Calculated properties

LC-ωPBE predicts that hexagonal BaCaOSe (P6_3mc) (at the lattice parameters of BaCaOS) (remark: without LO-TO splitting) has a highest optical phonon frequency at Γ of 585 1/cm.
GGA-PBEsol predicts that rhombohedral Sr3Ca3SnS8 (R-3m) (under uniaxial strain of -1.5% in the [11-20] direction) (remark: without LO-TO splitting) has a highest optical phonon frequency at Γ of 271 1/cm.
N12 predicts that orthorhombic CdSnPAs (I2_12_12_1) (remark: without LO-TO splitting) has a highest optical phonon frequency at Γ of 327 1/cm.
LDA predicts that beta-PbO (Pbcm) (remark: without LO-TO splitting) has a highest optical phonon frequency at Γ of 424 1/cm.
PET-OMat-S (machine-learned potential) predicts that WZnAl2 (I-4m2) (-2% biaxial strain in the (001) plane) (remark: without LO-TO splitting) has a highest optical phonon frequency at Γ of 375 1/cm.
AM05 predicts that tetragonal InTiGa2 (P4/mmm) (remark: without LO-TO splitting) has a highest optical phonon frequency at Γ of 226 1/cm.
r²SCAN predicts that orthorhombic CrMo2Co6Zn3 (Cmmm) (remark: without LO-TO splitting) has a highest optical phonon frequency at Γ of 299 1/cm.
GGA-PBEsol predicts that hexagonal Ti2Se (P6_3/mmc) (at the lattice parameters of Ti2S) (remark: without LO-TO splitting) has a highest optical phonon frequency at Γ of 387 1/cm.
r²SCAN predicts that tetragonal SrSnP (P4/nmm) (remark: without LO-TO splitting) has a highest optical phonon frequency at Γ of 356 1/cm.
r²SCAN predicts that Ba2NiHg (R3m) (on the lattice of Ba2NiZn) (remark: without LO-TO splitting) has a highest optical phonon frequency at Γ of 188 1/cm.
GGA-PBEsol predicts that rhombohedral GaAl2B2P5 (R3m) (at the lattice parameters of GaAl2B2As5) (remark: without LO-TO splitting) has a highest optical phonon frequency at Γ of 681 1/cm.
AM05 predicts that rhombohedral SnZrBr6 (R-3) (remark: without LO-TO splitting) has a highest optical phonon frequency at Γ of 194 1/cm.
GGA-PBEsol predicts that NaH3N3C3O3Cl (R3m) (-2.25% biaxial strain in the (0001) plane) (remark: without LO-TO splitting) has a highest optical phonon frequency at Γ of 3090 1/cm.
PET-MAD-S 1.6 (machine-learned potential) gives zinc-blende ZnS (+0.8% (110) biaxial strain) (remark: without LO-TO splitting) a highest optical phonon frequency at Γ of 273 1/cm. When unstrained ZnS (F-43m) is measured, the highest zone-centre phonon is 278 cm⁻¹ (at 16 K, by Raman scattering).
r²SCAN predicts that monoclinic Sc2NbSiO7 (Cm) (remark: without LO-TO splitting) has a highest optical phonon frequency at Γ of 1007 1/cm.
r²SCAN gives rhombohedral MgSrF2 (R-3m) (remark: without LO-TO splitting) a highest optical phonon frequency at Γ of 311 1/cm.